Computed values

According to GGA-PBEsol, perovskite gadolinium scandate (-3% uniaxial deformation along [001], cell otherwise fixed) (remark: without LO-TO splitting) has a highest Γ-point phonon frequency of 681 cm^-1. Experimentally, unstrained GdScO3 (Pnma) has a highest zone-centre phonon of 669 cm⁻¹ (single crystal, polarized Raman scattering at room temperature).
According to HSE, VNb2TaC4 [Pmmm, no. 47] has a N(E) within ~0.2 eV of E_F of 0.319 states/eV per atom.
At the GGA-PBEsol level, ScInN2 [Pmm2, no. 25] (remark: doubtful) shows an orientationally averaged effective hole mass (harmonic average) of 0.776 m₀.
According to HSE06+D3, Mg2Al2S2Se3 [P-3m1, no. 164] (uniaxial strain ε = -1.5% along [1-100]) has a mean ε_trans of 0.367 %.
At the r²SCAN level, Pb2GeSSe2 [I4mm] shows a CBM effective mass of 0.25 m₀.
At the HSE level, ZrAuZn4 [P6/mmm, no. 191] (remark: without LO-TO splitting) shows a highest Γ-point phonon frequency of 216 cm^-1.
At the CAM-B3LYP level, 1T-HfSe2 [P-3m1] shows a calculated smallest direct gap of 4.817 eV. In the lab, it shows a smallest direct gap of 2.02 eV (1T, reflectivity).
At the HSE level, IrBiSe [P213, no. 198] shows a lattice constant a of 6.303 Å, a crystal density of 12.73 g/cm^3, an average nearest-neighbor distance of 2.593 Å and an average distance between Se and its 4 nearest neighbours of 2.591 Å. Experiment gives it a = 6.29 Å and a density of 12.82 g/cm³ (pyrite type, 298 K, ordered, X-ray density).
According to MACE-MPA-0 (machine-learned potential), SrLaZn2Si2 [P-3m1, no. 164] has an atomic volume of 23.3 Å^3/atom.
According to r²SCAN, NbSiAs [P4/nmm] (-2% biaxial strain in the (110) plane) has an atomic volume of 15.7 Å^3/atom. When unstrained NbSiAs (P4/nmm) is measured, the volume is 16.04 Å³/atom (diffraction).
According to MS2, wurtzite ZnS [P63mc] (+2% biaxial strain in the (10-10) plane, other dimensions held) has a calculated smallest direct gap of 2.331 eV. In experiments on unstrained ZnS (2H, P63mc), the band gap is 3.91 eV (2 K, gap at Gamma).
At the r²SCAN level, CaSc3 [P-6m2] shows a crystal density of 2.579 g/cm^3, an average nearest-neighbor distance of 3.250 Å, a lattice constant a of 3.410 Å, a unit cell dimension c of 11.19 Å and a Sc-site bond length averaged over the 12 nearest neighbours of 3.379 Å.
At the PET-MAD-S 1.6 (machine-learned potential) level, PbHg2TeSSe [P21] (on the lattice of CdHg2TeSSe) (remark: without LO-TO splitting) shows a highest Γ-point phonon frequency of 315 cm^-1.
At the QSGW level, Sn3SeS5 [R3, no. 146] shows a calculated smallest direct gap of 2.685 eV.
At the GGA-PBEsol level, LuHfGe4 [Pm, no. 6] shows a N(E) within ~0.4 eV of E_F of 0.288 states/eV per atom and a frequency of the highest optical mode at Γ in the computed cell of 243.5 cm^-1.
According to HSEsol, BaMgZn2 [Amm2, no. 38] has a calculated E_gap of 0.00 eV.